According to LDA, orthorhombic Hf<sub>2</sub>NbRh<sub>6</sub>Zn<sub>3</sub> [Immm] (-0.75% [010] uniaxial strain) has a density of states within about 0.4 eV of the Fermi energy of 0.468 states/eV per atom. At the HSE level, tetragonal Zr<sub>5</sub>Ru<sub>3</sub> [P4/mmm] (remark: without LO-TO splitting) shows a highest Γ-point phonon frequency of 263 1/cm. According to PBEsol+DMFT, cubic Mn<sub>2</sub>CoSn [F-43m] has a largest paramagnetic-state d-shell local moment at long times of 3.559 Bohr magnetons and a maximum instantaneous local moment of a d shell of 3.708 Bohr magnetons. At the r²SCAN level, Ca4SeSF4 [C2/m] (remark: doubtful) shows a hole effective mass (harmonic mean over directions) of 1.038 m_0. At the r²SCAN level, orthorhombic Cs<sub>2</sub>CdS<sub>2</sub> [Ibam] (+1.6% (010) biaxial strain, out-of-plane dimension fixed) shows a lowest Γ-point phonon frequency excluding acoustic modes (imaginary reported as negative) of 37.75 1/cm, an average high-frequency dielectric constant of 3.710 and a zero-frequency electronic refractive index (directional average) of 1.926. At the vdW-DF3-opt1 level, famatinite-type Cu<sub>3</sub>SbSe<sub>4</sub> shows a cell volume per atom of 22.4 Å³ per atom. Experiment gives Cu3SbSe4 (I-42m) a volume of 22.59 Å³/atom (diffraction). According to HSE, triclinic Sc<sub>4</sub>Co [P-1] has a cell volume per atom of 20.9 Å³ per atom. At the N12 level, rock-salt PbTe shows a calculated minimum direct energy gap of 0.767 eV. In the lab, it shows a smallest direct gap of 0.32 eV (rocksalt, 300 K). At the GGA-PBEsol level, trigonal WMoCuAl<sub>9</sub> [P312] (remark: doubtful) shows a phonon-limited basal-plane resistivity at 300 K of 199.2 μΩ·cm, a ρ<sub>ph</sub>(300 K) along c of 195.9 μΩ·cm, an electron-phonon coupling strength λ of 1.859 and a conduction-electron mean free path at 300 K of 2.482 nm. At the HSE level, rhombohedral RuPt<sub>2</sub>Al<sub>4</sub> [R-3m] shows a density of states within about 0.2 eV of the Fermi energy of 0.208 states/eV per atom, a modulus of rigidity (Hill average) of 95.56 GPa, an isotropic Young's modulus in the Voigt–Reuss–Hill (VRH) scheme of 243.7 GPa, a C11 of 318.4 GPa, a C12 of 116.8 GPa and a C13 of 111.0 GPa. At the r²SCAN level, tetragonal CdSnZn<sub>2</sub>Te<sub>4</sub> [I-4] (+0.75% [001] uniaxial strain) shows an energy relative to the unstrained structure of 0.102 meV per atom and a σ (uniaxial, tension positive) of 0.130 GPa. According to r²SCAN+SOC, rhombohedral Au<sub>2</sub>Pd<sub>2</sub>SnSb [R3m] (fixed Au<sub>2</sub>In<sub>2</sub>SnSb cell) has a density of states within about 0.2 eV of the Fermi energy of 0.473 states/eV per atom. According to HSE06+D3, 2H-WS<sub>2</sub> (sheared by +3.38% between the [11-20] and [0001] axes) has a lowest Γ-point phonon frequency excluding acoustic modes (imaginary reported as negative) of 18.82 1/cm. According to HSE, tetragonal Sc<sub>3</sub>CoNi<sub>2</sub> [P4/mmm] (remark: doubtful) has a formation energy of -0.55 eV per atom. At the GGA-PBEsol level, tetragonal Zr<sub>6</sub>Ti<sub>4</sub>AgPd [I4/mmm] shows a density of states within about 0.4 eV of the Fermi energy of 1.126 states/eV per atom, a modulus of rigidity (Hill average) of 38.52 GPa, an isotropic Young's modulus in the Voigt–Reuss–Hill (VRH) scheme of 103.8 GPa, a C11 of 149.7 GPa, a C12 of 82.65 GPa and a C13 of 105.0 GPa. At the GGA-PBEsol level, lime (CaO) (+1.5% [110] uniaxial strain) shows a lowest Γ-point phonon frequency excluding acoustic modes (imaginary reported as negative) of 259.0 1/cm. According to r²SCAN+D4, rhombohedral NaZnSeH [R-3m] (remark: without LO-TO splitting) has a highest Γ-point phonon frequency of 1689 1/cm. At the optB86b-vdW level, tetragonal Au<sub>2</sub>AgAl [P4/mmm] shows a density of states within about 0.2 eV of the Fermi energy of 0.268 states/eV per atom. According to PET-OMat-S (machine-learned potential), monoclinic Ca<sub>2</sub>Ge<sub>3</sub> [C2/m] has a formation energy of -0.32 eV per atom. According to r²SCAN, rhombohedral ordered Ge<sub>0.8</sub>Sn<sub>0.2</sub>S<sub>0.2</sub>Se<sub>0.8</sub> [R3m] (remark: doubtful: it relaxed to a cell whose proportions differ from the given one's by over 8%) has a calculated minimum direct energy gap of 0.571 eV. At the r²SCAN level, orthorhombic CaMg<sub>2</sub>Se<sub>2</sub>S [Imm2] shows a cell volume per atom of 21.5 Å³ per atom. According to HSE, TaN [P-62m] has a calculated electronic band gap of 0.00 eV. When it is measured, the band gap is 0 eV (ε, hexagonal, a metal, no gap). According to r²SCAN, monoclinic ordered RbLiCdSe<sub>1.5</sub>S<sub>0.5</sub> [C2] has a crystallographic density D<sub>x</sub> of 4.256 g/cm³, a mean nearest-neighbor separation of 2.797 angstrom, a unit cell dimension a of 6.090 angstrom, a b-axis lattice constant of 14.28 angstrom, a unit cell dimension c of 6.091 angstrom and a ∠(a, c) of the conventional cell of 90.20 degrees. According to r²SCAN, orthorhombic Cs<sub>3</sub>H<sub>2</sub>F [Immm] (+1.5% (001) biaxial strain) has a unit cell dimension a of 4.454 angstrom, a b-axis lattice constant of 6.319 angstrom, a unit cell dimension c of 13.12 angstrom, a crystallographic density D<sub>x</sub> of 3.774 g/cm³, a mean nearest-neighbor separation of 3.082 angstrom and a minimum first-shell distance around Cs of 3.032 angstrom.